DFT results

3R beta-CuCNS, substitutional Sn on the S site, on 1 of 8 sublattice sites
functional: r2SCAN
cell length a: 3.822 Å
unit cell dimension c: 16.57 Å
average distance from the dopant atom to the nearest neighboring atom: 2.168 Å
relative change in volume per atom: 3.031 %

Ag₂BiO₃ (space group Pnn2, No. 34)
functional: r2SCAN
cell length a: 6.043 Å
lattice parameter b: 6.300 Å
unit cell dimension c: 9.591 Å
measured: a = 5.983, b = 6.324, c = 9.576 Å (diffraction, on the paper's own axes)

AgGaTe₂ (space group P-4m2, No. 115)
functional: r2SCAN
cell length a: 4.333 Å
unit cell dimension c: 6.544 Å

ZrCo4Pd (space group F-43m), Ni substituting for Co, 1 in 16
functional: r2SCAN
cell length a: 6.801 Å
doped-site bond distance d_avg, averaged over the 6 nearest neighbours: 2.433 Å
relative change in volume per atom: -0.041 %

stannite Cu₂CdGeSe₄ (space group I-42m, No. 121), substitutional Hf on the Cd site, on 1 of 4 sublattice sites
functional: r2SCAN
cell length a: 5.794 Å
unit cell dimension c: 11.16 Å
doped-site bond distance d_avg, averaged over the 4 nearest neighbours: 2.532 Å
relative change in volume per atom: 1.451 %

Si₃Ge₂Sn (space group Pmm2, No. 25), substitutional In on the Sn site (site 1 of 2), on 1 of 4 sublattice sites
functional: r2SCAN
cell length a: 3.983 Å
lattice parameter b: 3.999 Å
unit cell dimension c: 17.45 Å
doped-site bond distance d_avg, averaged over the 4 nearest neighbours: 2.595 Å
relative change in volume per atom: -0.079 %

Sc₂Zr₂BiAs (space group I4mm, No. 107)
functional: r2SCAN
cell length a: 4.094 Å
unit cell dimension c: 15.80 Å

Zr5AlSb3 (space group P63/mcm), Si substituting for Al, 1 in 4
functional: r2SCAN
cell length a: 8.680 Å
unit cell dimension c: 5.838 Å
doped-site bond distance d_avg, averaged over the 8 nearest neighbours: 2.758 Å
relative change in volume per atom: -0.313 %

Sr₅As₃ (space group P6₃/mcm, No. 193)
functional: r2SCAN
cell length a: 9.015 Å
unit cell dimension c: 7.288 Å

Ba₂AgZn₃Sb₄ (space group P-4m2, No. 115), substitutional Sn on the Sb site (site 1 of 3), doped with 25% tin
functional: PBEsol
cell length a: 4.893 Å
unit cell dimension c: 10.65 Å
doped-site bond distance d_avg, averaged over the 4 nearest neighbours: 2.772 Å
relative change in volume per atom: -0.496 %

GaAl₂P₃ (space group Pm, No. 6), substitutional Si on the P site (site 4 of 6), on 1 of 12 sublattice sites
functional: r2SCAN
cell length a: 6.697 Å
lattice parameter b: 3.866 Å
unit cell dimension c: 9.569 Å
doped-site bond distance d_avg, averaged over the 4 nearest neighbours: 2.407 Å
relative change in volume per atom: 0.880 %

CrPdAg₂ (space group P4/mmm, No. 123)
functional: r2SCAN
cell length a: 3.958 Å
unit cell dimension c: 4.139 Å
density: 9.584 g/cm^3
mean distance to the closest neighbouring atom: 2.798 Å
average distance from Ag to its 12 nearest neighbors: 2.842 Å

MoRuCoSi₃ (space group R3m, No. 160), substitutional Mn on the Mo site (4-fold site), on 1 of 6 sublattice sites
functional: r2SCAN
cell length a: 3.872 Å
unit cell dimension c: 39.57 Å
doped-site bond distance d_avg, averaged over the 4 nearest neighbours: 2.300 Å
relative change in volume per atom: -1.428 %

Mg₅IrPd₄ (space group P4/mmm, No. 123), substitutional Cu on the Ir site, on 1 of 4 sublattice sites
functional: r2SCAN
cell length a: 3.176 Å
unit cell dimension c: 15.34 Å
doped-site bond distance d_avg, averaged over the 8 nearest neighbours: 2.712 Å
relative change in volume per atom: 0.124 %

Zr₂TiS₃Se₃ (space group R3, No. 146)
functional: HSE06+D3
cell length a: 6.293 Å
unit cell dimension c: 18.32 Å
density: 4.467 g/cm^3
mean distance to the closest neighbouring atom: 2.502 Å
average distance from Zr to its 6 nearest neighbors: 2.608 Å

ErH₂O₂Cl (space group P2₁/m, No. 11)
functional: PBEsol
cell length a: 6.162 Å
lattice parameter b: 3.559 Å
unit cell dimension c: 6.479 Å